Calculated properties

rhombohedral KBa3Ce3PaAs8 (space group R-3m), temperature: 300 by Boltzmann equation in PET-OMat, on a structure that the potential relaxed and DFT didn't → relative coherence contribution to the lattice thermal conductivity at 300 K (BTE, machine-learned potential) 4.71 %, MLIP-BTE ratio of four-phonon to total scattering for heat-conducting modes at T = 300 K 7.0 %, mean free path above which phonons carry half of the heat at 300 K (Boltzmann transport, machine-learned potential) 33.6 nm, lattice thermal conductivity along the a axis at 300 K from the Boltzmann transport equation with a machine learning interatomic potential 3.15 W m⁻¹ K⁻¹, κph,b (300 K, MLIP + BTE) 3.15 W m⁻¹ K⁻¹, MLIP-based BTE lattice thermal conductivity along c at 300 K 4.13 W m⁻¹ K⁻¹
monoclinic Ag2PtO3 (space group Cm), temperature: 300 by Boltzmann equation in PET-MAD, on a structure that the potential relaxed and DFT didn't → relative coherence contribution to the lattice thermal conductivity at 300 K (BTE, machine-learned potential) 8.96 %, MLIP-BTE ratio of four-phonon to total scattering for heat-conducting modes at T = 300 K 13.7 %, mean free path above which phonons carry half of the heat at 300 K (Boltzmann transport, machine-learned potential) 5.9 nm, lattice thermal conductivity along the a axis at 300 K from the Boltzmann transport equation with a machine learning interatomic potential 1.98 W m⁻¹ K⁻¹, κph,b (300 K, MLIP + BTE) 1.72 W m⁻¹ K⁻¹, MLIP-based BTE lattice thermal conductivity along c at 300 K 2.55 W m⁻¹ K⁻¹
rhombohedral ScAlF6 (space group R-3), temperature: 300 by Boltzmann equation in PET-MAD, on a structure that the potential relaxed and DFT didn't → relative coherence contribution to the lattice thermal conductivity at 300 K (BTE, machine-learned potential) 8.20 %, MLIP-BTE ratio of four-phonon to total scattering for heat-conducting modes at T = 300 K 14.5 %, mean free path above which phonons carry half of the heat at 300 K (Boltzmann transport, machine-learned potential) 5.3 nm, lattice thermal conductivity along the a axis at 300 K from the Boltzmann transport equation with a machine learning interatomic potential 4.75 W m⁻¹ K⁻¹, κph,b (300 K, MLIP + BTE) 4.75 W m⁻¹ K⁻¹, MLIP-based BTE lattice thermal conductivity along c at 300 K 6.13 W m⁻¹ K⁻¹
La2NiO4 (space group P42/ncm), temperature: 300 by Boltzmann equation in PET-OMat, on a structure that the potential relaxed and DFT didn't → relative coherence contribution to the lattice thermal conductivity at 300 K (BTE, machine-learned potential) 31.33 %, MLIP-BTE ratio of four-phonon to total scattering for heat-conducting modes at T = 300 K 11.3 %, mean free path above which phonons carry half of the heat at 300 K (Boltzmann transport, machine-learned potential) 5.5 nm, lattice thermal conductivity along the a axis at 300 K from the Boltzmann transport equation with a machine learning interatomic potential 2.04 W m⁻¹ K⁻¹, κph,b (300 K, MLIP + BTE) 2.04 W m⁻¹ K⁻¹, MLIP-based BTE lattice thermal conductivity along c at 300 K 2.10 W m⁻¹ K⁻¹
Ru3IrSb6As3Te3 (space group R3), temperature: 300, grain: 50 by Boltzmann equation in PET-MAD, on a structure that the potential relaxed and DFT didn't → relative coherence contribution to the lattice thermal conductivity at 300 K (BTE, machine-learned potential) 1.00 %, MLIP-BTE ratio of four-phonon to total scattering for heat-conducting modes at T = 300 K 2.5 %, mean free path above which phonons carry half of the heat at 300 K (Boltzmann transport, machine-learned potential) 169.1 nm, lattice thermal conductivity along the a axis at 300 K from the Boltzmann transport equation with a machine learning interatomic potential 9.59 W m⁻¹ K⁻¹, κph,b (300 K, MLIP + BTE) 9.59 W m⁻¹ K⁻¹, MLIP-based BTE lattice thermal conductivity along c at 300 K 10.26 W m⁻¹ K⁻¹
orthorhombic La3AlTe6 (space group Cmc21), temperature: 300 by Boltzmann equation in PET-MAD, on a structure that the potential relaxed and DFT didn't → relative coherence contribution to the lattice thermal conductivity at 300 K (BTE, machine-learned potential) 7.29 %, MLIP-BTE ratio of four-phonon to total scattering for heat-conducting modes at T = 300 K 5.7 %, mean free path above which phonons carry half of the heat at 300 K (Boltzmann transport, machine-learned potential) 44.8 nm, lattice thermal conductivity along the a axis at 300 K from the Boltzmann transport equation with a machine learning interatomic potential 1.49 W m⁻¹ K⁻¹, κph,b (300 K, MLIP + BTE) 1.27 W m⁻¹ K⁻¹, MLIP-based BTE lattice thermal conductivity along c at 300 K 1.65 W m⁻¹ K⁻¹
monoclinic PbCu2O2 (space group C2/c), temperature: 300 by Boltzmann equation in PET-MAD, on a structure that the potential relaxed and DFT didn't → relative coherence contribution to the lattice thermal conductivity at 300 K (BTE, machine-learned potential) 5.25 %, MLIP-BTE ratio of four-phonon to total scattering for heat-conducting modes at T = 300 K 20.7 %, mean free path above which phonons carry half of the heat at 300 K (Boltzmann transport, machine-learned potential) 18.4 nm, lattice thermal conductivity along the a axis at 300 K from the Boltzmann transport equation with a machine learning interatomic potential 2.55 W m⁻¹ K⁻¹, κph,b (300 K, MLIP + BTE) 2.78 W m⁻¹ K⁻¹, MLIP-based BTE lattice thermal conductivity along c at 300 K 3.28 W m⁻¹ K⁻¹
MgZnTe2 (space group P-4m2), temperature: 300 by Boltzmann equation in PET-MAD, on a structure that the potential relaxed and DFT didn't → relative coherence contribution to the lattice thermal conductivity at 300 K (BTE, machine-learned potential) 0.44 %, MLIP-BTE ratio of four-phonon to total scattering for heat-conducting modes at T = 300 K 21.0 %, mean free path above which phonons carry half of the heat at 300 K (Boltzmann transport, machine-learned potential) 238.5 nm, lattice thermal conductivity along the a axis at 300 K from the Boltzmann transport equation with a machine learning interatomic potential 15.37 W m⁻¹ K⁻¹, κph,b (300 K, MLIP + BTE) 15.37 W m⁻¹ K⁻¹, MLIP-based BTE lattice thermal conductivity along c at 300 K 12.89 W m⁻¹ K⁻¹
tetragonal Y2Pt2O5 (space group P42/m), temperature: 300, grain: 50 by Boltzmann equation in PET-MAD, on a structure that the potential relaxed and DFT didn't → relative coherence contribution to the lattice thermal conductivity at 300 K (BTE, machine-learned potential) 4.98 %, MLIP-BTE ratio of four-phonon to total scattering for heat-conducting modes at T = 300 K 8.7 %, mean free path above which phonons carry half of the heat at 300 K (Boltzmann transport, machine-learned potential) 33.4 nm, lattice thermal conductivity along the a axis at 300 K from the Boltzmann transport equation with a machine learning interatomic potential 5.11 W m⁻¹ K⁻¹, κph,b (300 K, MLIP + BTE) 5.11 W m⁻¹ K⁻¹, MLIP-based BTE lattice thermal conductivity along c at 300 K 7.56 W m⁻¹ K⁻¹
hexagonal GaTe (space group P63/mmc), temperature: 300, grain: 50 by Boltzmann equation in PET-MAD, on a structure that the potential relaxed and DFT didn't → relative coherence contribution to the lattice thermal conductivity at 300 K (BTE, machine-learned potential) 0.18 %, MLIP-BTE ratio of four-phonon to total scattering for heat-conducting modes at T = 300 K 9.4 %, mean free path above which phonons carry half of the heat at 300 K (Boltzmann transport, machine-learned potential) 197.2 nm, lattice thermal conductivity along the a axis at 300 K from the Boltzmann transport equation with a machine learning interatomic potential 23.34 W m⁻¹ K⁻¹, κph,b (300 K, MLIP + BTE) 23.34 W m⁻¹ K⁻¹, MLIP-based BTE lattice thermal conductivity along c at 300 K 1.57 W m⁻¹ K⁻¹ [expt.: GaTe (C2/m): thermal conductivity 8 W/(m K) (single crystal, 300 K, laser flash)]
hexagonal ZnO (space group P63mc), temperature: 300 by Boltzmann equation in PET-MAD, on a structure that the potential relaxed and DFT didn't → relative coherence contribution to the lattice thermal conductivity at 300 K (BTE, machine-learned potential) 0.24 %, MLIP-BTE ratio of four-phonon to total scattering for heat-conducting modes at T = 300 K 14.3 %, mean free path above which phonons carry half of the heat at 300 K (Boltzmann transport, machine-learned potential) 135.3 nm, lattice thermal conductivity along the a axis at 300 K from the Boltzmann transport equation with a machine learning interatomic potential 50.01 W m⁻¹ K⁻¹, κph,b (300 K, MLIP + BTE) 50.01 W m⁻¹ K⁻¹, MLIP-based BTE lattice thermal conductivity along c at 300 K 63.33 W m⁻¹ K⁻¹ [expt.: ZnO (wurtzite, P63mc): thermal conductivity 60 W/(m K) (in the basal plane), thermal conductivity 69 W/(m K) (along c)]
tetragonal CsSrSb (space group P4/nmm), temperature: 300 by Boltzmann equation in PET-MAD, on a structure that the potential relaxed and DFT didn't → relative coherence contribution to the lattice thermal conductivity at 300 K (BTE, machine-learned potential) 3.00 %, MLIP-BTE ratio of four-phonon to total scattering for heat-conducting modes at T = 300 K 13.0 %, mean free path above which phonons carry half of the heat at 300 K (Boltzmann transport, machine-learned potential) 10.3 nm, lattice thermal conductivity along the a axis at 300 K from the Boltzmann transport equation with a machine learning interatomic potential 1.51 W m⁻¹ K⁻¹, κph,b (300 K, MLIP + BTE) 1.51 W m⁻¹ K⁻¹, MLIP-based BTE lattice thermal conductivity along c at 300 K 0.83 W m⁻¹ K⁻¹
Cu2ZnO2 (space group P41212), temperature: 300 by Boltzmann equation in PET-MAD, on a structure that the potential relaxed and DFT didn't → relative coherence contribution to the lattice thermal conductivity at 300 K (BTE, machine-learned potential) 6.00 %, MLIP-BTE ratio of four-phonon to total scattering for heat-conducting modes at T = 300 K 13.0 %, mean free path above which phonons carry half of the heat at 300 K (Boltzmann transport, machine-learned potential) 19.5 nm, lattice thermal conductivity along the a axis at 300 K from the Boltzmann transport equation with a machine learning interatomic potential 4.12 W m⁻¹ K⁻¹, κph,b (300 K, MLIP + BTE) 4.12 W m⁻¹ K⁻¹, MLIP-based BTE lattice thermal conductivity along c at 300 K 4.89 W m⁻¹ K⁻¹
orthorhombic HfO2 (space group Pbcn), temperature: 300 by Boltzmann equation in PET-OMat, on a structure that the potential relaxed and DFT didn't → relative coherence contribution to the lattice thermal conductivity at 300 K (BTE, machine-learned potential) 2.64 %, MLIP-BTE ratio of four-phonon to total scattering for heat-conducting modes at T = 300 K 3.9 %, mean free path above which phonons carry half of the heat at 300 K (Boltzmann transport, machine-learned potential) 38.9 nm, lattice thermal conductivity along the a axis at 300 K from the Boltzmann transport equation with a machine learning interatomic potential 13.16 W m⁻¹ K⁻¹, κph,b (300 K, MLIP + BTE) 8.57 W m⁻¹ K⁻¹, MLIP-based BTE lattice thermal conductivity along c at 300 K 14.35 W m⁻¹ K⁻¹ [expt.: HfO2 (monoclinic, P21/c): thermal conductivity 1.14 W/(m K); HfO2 (phase not stated): thermal conductivity 1.67 W/(m K) (311 K)]
Sn2GeTe3 (space group P3m1), temperature: 300 by Boltzmann equation in PET-MAD, on a structure that the potential relaxed and DFT didn't → relative coherence contribution to the lattice thermal conductivity at 300 K (BTE, machine-learned potential) 18.39 %, MLIP-BTE ratio of four-phonon to total scattering for heat-conducting modes at T = 300 K 17.6 %, mean free path above which phonons carry half of the heat at 300 K (Boltzmann transport, machine-learned potential) 5.9 nm, lattice thermal conductivity along the a axis at 300 K from the Boltzmann transport equation with a machine learning interatomic potential 1.34 W m⁻¹ K⁻¹, κph,b (300 K, MLIP + BTE) 1.34 W m⁻¹ K⁻¹, MLIP-based BTE lattice thermal conductivity along c at 300 K 0.83 W m⁻¹ K⁻¹
orthorhombic Be2GaGeON3 (space group Pmn21), temperature: 300, grain: 20 by Boltzmann equation in PET-OMAD, on a structure that the potential relaxed and DFT didn't → relative coherence contribution to the lattice thermal conductivity at 300 K (BTE, machine-learned potential) 2.53 %, MLIP-BTE ratio of four-phonon to total scattering for heat-conducting modes at T = 300 K 4.2 %, mean free path above which phonons carry half of the heat at 300 K (Boltzmann transport, machine-learned potential) 50.3 nm, lattice thermal conductivity along the a axis at 300 K from the Boltzmann transport equation with a machine learning interatomic potential 9.58 W m⁻¹ K⁻¹, κph,b (300 K, MLIP + BTE) 11.06 W m⁻¹ K⁻¹, MLIP-based BTE lattice thermal conductivity along c at 300 K 14.47 W m⁻¹ K⁻¹
tetragonal AgCd2InSe4 (space group I-42m), temperature: 300 by Boltzmann equation in PET-MAD, on a structure that the potential relaxed and DFT didn't → relative coherence contribution to the lattice thermal conductivity at 300 K (BTE, machine-learned potential) 9.60 %, MLIP-BTE ratio of four-phonon to total scattering for heat-conducting modes at T = 300 K 39.3 %, mean free path above which phonons carry half of the heat at 300 K (Boltzmann transport, machine-learned potential) 24.9 nm, lattice thermal conductivity along the a axis at 300 K from the Boltzmann transport equation with a machine learning interatomic potential 1.18 W m⁻¹ K⁻¹, κph,b (300 K, MLIP + BTE) 1.18 W m⁻¹ K⁻¹, MLIP-based BTE lattice thermal conductivity along c at 300 K 1.19 W m⁻¹ K⁻¹
orthorhombic ThOs2P2 (space group Pnma), temperature: 300 by Boltzmann equation in PET-OMat, on a structure that the potential relaxed and DFT didn't → relative coherence contribution to the lattice thermal conductivity at 300 K (BTE, machine-learned potential) 1.41 %, MLIP-BTE ratio of four-phonon to total scattering for heat-conducting modes at T = 300 K 10.1 %, mean free path above which phonons carry half of the heat at 300 K (Boltzmann transport, machine-learned potential) 46.1 nm, lattice thermal conductivity along the a axis at 300 K from the Boltzmann transport equation with a machine learning interatomic potential 7.22 W m⁻¹ K⁻¹, κph,b (300 K, MLIP + BTE) 9.34 W m⁻¹ K⁻¹, MLIP-based BTE lattice thermal conductivity along c at 300 K 6.33 W m⁻¹ K⁻¹
monoclinic Na2AgCu3O6 (space group C2/m), temperature: 300 by Boltzmann equation in PET-MAD, on a structure that the potential relaxed and DFT didn't → relative coherence contribution to the lattice thermal conductivity at 300 K (BTE, machine-learned potential) 4.00 %, MLIP-BTE ratio of four-phonon to total scattering for heat-conducting modes at T = 300 K 15.0 %, mean free path above which phonons carry half of the heat at 300 K (Boltzmann transport, machine-learned potential) 16.1 nm, lattice thermal conductivity along the a axis at 300 K from the Boltzmann transport equation with a machine learning interatomic potential 2.50 W m⁻¹ K⁻¹, κph,b (300 K, MLIP + BTE) 25.57 W m⁻¹ K⁻¹, MLIP-based BTE lattice thermal conductivity along c at 300 K 2.82 W m⁻¹ K⁻¹
trigonal LiSiAsO5 (space group P321), temperature: 300 by Boltzmann equation in PET-MAD, on a structure that the potential relaxed and DFT didn't → relative coherence contribution to the lattice thermal conductivity at 300 K (BTE, machine-learned potential) 3.23 %, MLIP-BTE ratio of four-phonon to total scattering for heat-conducting modes at T = 300 K 6.3 %, mean free path above which phonons carry half of the heat at 300 K (Boltzmann transport, machine-learned potential) 76.6 nm, lattice thermal conductivity along the a axis at 300 K from the Boltzmann transport equation with a machine learning interatomic potential 14.20 W m⁻¹ K⁻¹, κph,b (300 K, MLIP + BTE) 14.20 W m⁻¹ K⁻¹, MLIP-based BTE lattice thermal conductivity along c at 300 K 11.72 W m⁻¹ K⁻¹
rhombohedral YAuO2 (space group R-3m), temperature: 300 by Boltzmann equation in PET-MAD, on a structure that the potential relaxed and DFT didn't → relative coherence contribution to the lattice thermal conductivity at 300 K (BTE, machine-learned potential) 0.88 %, MLIP-BTE ratio of four-phonon to total scattering for heat-conducting modes at T = 300 K 10.9 %, mean free path above which phonons carry half of the heat at 300 K (Boltzmann transport, machine-learned potential) 36.9 nm, lattice thermal conductivity along the a axis at 300 K from the Boltzmann transport equation with a machine learning interatomic potential 11.60 W m⁻¹ K⁻¹, κph,b (300 K, MLIP + BTE) 11.60 W m⁻¹ K⁻¹, MLIP-based BTE lattice thermal conductivity along c at 300 K 14.48 W m⁻¹ K⁻¹
monoclinic CeHf7O16 (space group C2), temperature: 300 by Boltzmann equation in PET-OMat, on a structure that the potential relaxed and DFT didn't → relative coherence contribution to the lattice thermal conductivity at 300 K (BTE, machine-learned potential) 8.50 %, MLIP-BTE ratio of four-phonon to total scattering for heat-conducting modes at T = 300 K 3.7 %, mean free path above which phonons carry half of the heat at 300 K (Boltzmann transport, machine-learned potential) 38.5 nm, lattice thermal conductivity along the a axis at 300 K from the Boltzmann transport equation with a machine learning interatomic potential 7.60 W m⁻¹ K⁻¹, κph,b (300 K, MLIP + BTE) 5.09 W m⁻¹ K⁻¹, MLIP-based BTE lattice thermal conductivity along c at 300 K 7.12 W m⁻¹ K⁻¹
NaCuO2 (space group Amm2), temperature: 300 by Boltzmann equation in PET-MAD, on a structure that the potential relaxed and DFT didn't → relative coherence contribution to the lattice thermal conductivity at 300 K (BTE, machine-learned potential) 2.04 %, MLIP-BTE ratio of four-phonon to total scattering for heat-conducting modes at T = 300 K 12.5 %, mean free path above which phonons carry half of the heat at 300 K (Boltzmann transport, machine-learned potential) 13.4 nm, lattice thermal conductivity along the a axis at 300 K from the Boltzmann transport equation with a machine learning interatomic potential 5.99 W m⁻¹ K⁻¹, κph,b (300 K, MLIP + BTE) 29.54 W m⁻¹ K⁻¹, MLIP-based BTE lattice thermal conductivity along c at 300 K 3.87 W m⁻¹ K⁻¹
triclinic Fe3Ga2Si3 (space group P-1), temperature: 300 by Boltzmann equation in PET-MAD, on a structure that the potential relaxed and DFT didn't → relative coherence contribution to the lattice thermal conductivity at 300 K (BTE, machine-learned potential) 4.96 %, MLIP-BTE ratio of four-phonon to total scattering for heat-conducting modes at T = 300 K 3.6 %, mean free path above which phonons carry half of the heat at 300 K (Boltzmann transport, machine-learned potential) 40.4 nm, lattice thermal conductivity along the a axis at 300 K from the Boltzmann transport equation with a machine learning interatomic potential 7.24 W m⁻¹ K⁻¹, κph,b (300 K, MLIP + BTE) 6.75 W m⁻¹ K⁻¹, MLIP-based BTE lattice thermal conductivity along c at 300 K 6.56 W m⁻¹ K⁻¹
tetragonal HgGa2SnAs4 (space group I-42m), temperature: 300, grain: 50 by Boltzmann equation in PET-MAD, on a structure that the potential relaxed and DFT didn't → relative coherence contribution to the lattice thermal conductivity at 300 K (BTE, machine-learned potential) 1.52 %, MLIP-BTE ratio of four-phonon to total scattering for heat-conducting modes at T = 300 K 11.6 %, mean free path above which phonons carry half of the heat at 300 K (Boltzmann transport, machine-learned potential) 100.9 nm, lattice thermal conductivity along the a axis at 300 K from the Boltzmann transport equation with a machine learning interatomic potential 6.32 W m⁻¹ K⁻¹, κph,b (300 K, MLIP + BTE) 6.32 W m⁻¹ K⁻¹, MLIP-based BTE lattice thermal conductivity along c at 300 K 5.19 W m⁻¹ K⁻¹
orthorhombic KAgAl2S4 (space group Pbca), temperature: 300 by Boltzmann equation in PET-MAD, on a structure that the potential relaxed and DFT didn't → relative coherence contribution to the lattice thermal conductivity at 300 K (BTE, machine-learned potential) 61.34 %, MLIP-BTE ratio of four-phonon to total scattering for heat-conducting modes at T = 300 K 14.6 %, mean free path above which phonons carry half of the heat at 300 K (Boltzmann transport, machine-learned potential) 1.1 nm, lattice thermal conductivity along the a axis at 300 K from the Boltzmann transport equation with a machine learning interatomic potential 0.68 W m⁻¹ K⁻¹, κph,b (300 K, MLIP + BTE) 0.48 W m⁻¹ K⁻¹, MLIP-based BTE lattice thermal conductivity along c at 300 K 0.54 W m⁻¹ K⁻¹
rhombohedral GaAlP2 (space group R3m), temperature: 300, grain: 20 by Boltzmann equation in PET-MAD, on a structure that the potential relaxed and DFT didn't → relative coherence contribution to the lattice thermal conductivity at 300 K (BTE, machine-learned potential) 0.39 %, MLIP-BTE ratio of four-phonon to total scattering for heat-conducting modes at T = 300 K 7.3 %, mean free path above which phonons carry half of the heat at 300 K (Boltzmann transport, machine-learned potential) 306.3 nm, lattice thermal conductivity along the a axis at 300 K from the Boltzmann transport equation with a machine learning interatomic potential 55.78 W m⁻¹ K⁻¹, κph,b (300 K, MLIP + BTE) 55.78 W m⁻¹ K⁻¹, MLIP-based BTE lattice thermal conductivity along c at 300 K 43.38 W m⁻¹ K⁻¹
NaYF4 (space group P4/nbm), temperature: 300 by Boltzmann equation in PET-MAD, on a structure that the potential relaxed and DFT didn't → relative coherence contribution to the lattice thermal conductivity at 300 K (BTE, machine-learned potential) 15.00 %, MLIP-BTE ratio of four-phonon to total scattering for heat-conducting modes at T = 300 K 17.0 %, mean free path above which phonons carry half of the heat at 300 K (Boltzmann transport, machine-learned potential) 4.9 nm, lattice thermal conductivity along the a axis at 300 K from the Boltzmann transport equation with a machine learning interatomic potential 4.21 W m⁻¹ K⁻¹, κph,b (300 K, MLIP + BTE) 4.21 W m⁻¹ K⁻¹, MLIP-based BTE lattice thermal conductivity along c at 300 K 1.48 W m⁻¹ K⁻¹
orthorhombic CsBaSb (space group Pnma), temperature: 300 by Boltzmann equation in PET-MAD, on a structure that the potential relaxed and DFT didn't → relative coherence contribution to the lattice thermal conductivity at 300 K (BTE, machine-learned potential) 7.00 %, MLIP-BTE ratio of four-phonon to total scattering for heat-conducting modes at T = 300 K 11.0 %, mean free path above which phonons carry half of the heat at 300 K (Boltzmann transport, machine-learned potential) 16.9 nm, lattice thermal conductivity along the a axis at 300 K from the Boltzmann transport equation with a machine learning interatomic potential 0.79 W m⁻¹ K⁻¹, κph,b (300 K, MLIP + BTE) 1.45 W m⁻¹ K⁻¹, MLIP-based BTE lattice thermal conductivity along c at 300 K 1.02 W m⁻¹ K⁻¹
orthorhombic Zn3As2 (space group Cmcm), temperature: 300 by Boltzmann equation in PET-MAD, on a structure that the potential relaxed and DFT didn't → relative coherence contribution to the lattice thermal conductivity at 300 K (BTE, machine-learned potential) 17.06 %, MLIP-BTE ratio of four-phonon to total scattering for heat-conducting modes at T = 300 K 20.7 %, mean free path above which phonons carry half of the heat at 300 K (Boltzmann transport, machine-learned potential) 10.6 nm, lattice thermal conductivity along the a axis at 300 K from the Boltzmann transport equation with a machine learning interatomic potential 1.92 W m⁻¹ K⁻¹, κph,b (300 K, MLIP + BTE) 1.22 W m⁻¹ K⁻¹, MLIP-based BTE lattice thermal conductivity along c at 300 K 0.97 W m⁻¹ K⁻¹ [expt.: Zn3As2 (phase not stated): thermal conductivity 2.2 W/(m K) (300 K)]
rhombohedral Ni5SO8 (space group R-3m), temperature: 300 by Boltzmann equation in PET-OMat, on a structure that the potential relaxed and DFT didn't → relative coherence contribution to the lattice thermal conductivity at 300 K (BTE, machine-learned potential) 14.36 %, MLIP-BTE ratio of four-phonon to total scattering for heat-conducting modes at T = 300 K 6.5 %, mean free path above which phonons carry half of the heat at 300 K (Boltzmann transport, machine-learned potential) 20.1 nm, lattice thermal conductivity along the a axis at 300 K from the Boltzmann transport equation with a machine learning interatomic potential 2.86 W m⁻¹ K⁻¹, κph,b (300 K, MLIP + BTE) 2.86 W m⁻¹ K⁻¹, MLIP-based BTE lattice thermal conductivity along c at 300 K 3.22 W m⁻¹ K⁻¹
tetragonal CuBe2AlSe4 (space group I-4), temperature: 300 by Boltzmann equation in PET-MAD, on a structure that the potential relaxed and DFT didn't → relative coherence contribution to the lattice thermal conductivity at 300 K (BTE, machine-learned potential) 0.79 %, MLIP-BTE ratio of four-phonon to total scattering for heat-conducting modes at T = 300 K 9.2 %, mean free path above which phonons carry half of the heat at 300 K (Boltzmann transport, machine-learned potential) 221.8 nm, lattice thermal conductivity along the a axis at 300 K from the Boltzmann transport equation with a machine learning interatomic potential 12.96 W m⁻¹ K⁻¹, κph,b (300 K, MLIP + BTE) 12.96 W m⁻¹ K⁻¹, MLIP-based BTE lattice thermal conductivity along c at 300 K 11.63 W m⁻¹ K⁻¹